Computed values

Hf₃N₂ (space group R3m, no. 160) / r²SCAN / calculated VBM–CBM gap 0.0 eV
LiSrSb(102) surface (space group Pnma, no. 62) / r2SCAN+rVV10 (remark: perhaps lowered by a distortion) / surface energy 0.8 J/m^2
Li₇BiTe₂ (space group I4/mmm, no. 139) / r2SCAN+rVV10 / D_calc 4.04 g/cm3 / ΔE vs. competing phases 16 meV/atom / E_coh 2.83 eV atom⁻¹
RbCu2TaTe2Se2 (space group Ama2) / r2SCAN+rVV10 / net spin moment 0.0 μB/atom
pyrochlore lutetium pyrogermanate / r²SCAN / r2SCAN high-frequency relative permittivity 4.10
V₂Re (space group I4/mmm, no. 139) / r²SCAN / E_f -0.4 eV atom⁻¹
Ba₅In₄Se₃ (space group I4/mmm, no. 139) / r²SCAN / E_f -1.5 eV atom⁻¹
tantalum dioxyfluoride (space group P3₁21, no. 152) / HSE / calculated direct gap Eg^dir 4.86 eV / calculated fundamental gap including spin–orbit effects 4.59 eV / D_calc 6.43 g/cm3 / ΔE vs. competing phases -60 meV/atom; vs expt.: TaO2F (Pm-3m): optical gap = 4.1 eV (powder, diffuse reflectance); TaO2F (perovskite-type with empty A site, Pm-3m): band gap = 4.1 eV (powder, diffuse reflectance)
Ta₁₅C₁₃ (space group C2/m, no. 12) / r²SCAN / mean atomic volume 12 Å³ per atom
Hf₂TiO₆ (space group P2₁/c, no. 14) / r²SCAN / calculated VBM–CBM gap 3.4 eV
GeWO4 (space group P21/c) / GGA-PBEsol / net spin moment 0.0 μB/atom
SrNiO2 (space group Cmcm), no spin / r²SCAN / calculated VBM–CBM gap 0.8 eV
Ga₃AlO₆ (space group Pna2₁, no. 33) / HSE / calculated VBM–CBM gap 4.8 eV; vs expt.: Al0.5Ga1.5O3 (alloy, monoclinic beta, C2/m): band gap = 5.15 eV (film, XPS energy loss onset)
Ga₇AlP₈(100) surface (space group F4̄3m, no. 216) / r²SCAN / surface energy 1.2 J/m^2
CsBiTe₂(213̄0) surface (space group P6₃/mmc, no. 194) / r2SCAN+rVV10 / surface energy 0.4 J/m^2
Fe24TeS47 (space group Pm) / HSEsol / calculated VBM–CBM gap 2.4 eV
ZrSn2 (space group Fddd), (111) surface / r²SCAN / work function Φ 4.2 eV
double perovskite Ba₂ZnUO₆(111) surface / r²SCAN (remark: may be polar) / surface energy 1.4 J/m^2
NaBC (space group P-6m2) / r²SCAN / E_f -0.1 eV atom⁻¹
Ba4P2S (space group Pnma) / HSE / calculated VBM–CBM gap 1.6 eV
CrNbMo₂O₁₀ (space group P2₁/m, no. 11) / r2SCAN+U / shear elastic modulus 48 GPa / tensile modulus 123 GPa
scandium oxyhydroxide(0001) surface (space group R3̄m, no. 166) / HSE06, as a correction to r2SCAN+rVV10 / HSE06 E_vac − E_VBM at the most stable surface 5.00 eV / electron affinity χ calculated with HSE06 -1.13 eV
Cs₂CuV₂O₈ (space group P2₁, no. 4) / r2SCAN+U (remark: the magnetic order is undecided) / largest atom-resolved magnetic moment 0.76 μB / net magnetization 0.05 T / E(lowest non-FM order) − E(FM) 0.0 meV per magnetic atom
Mg₃Zn₇Te₂O₁₆ (space group C222₁, no. 20) / r²SCAN / D_calc 5.56 g/cm3 / ΔE vs. competing phases 13 meV/atom / E_coh 4.16 eV atom⁻¹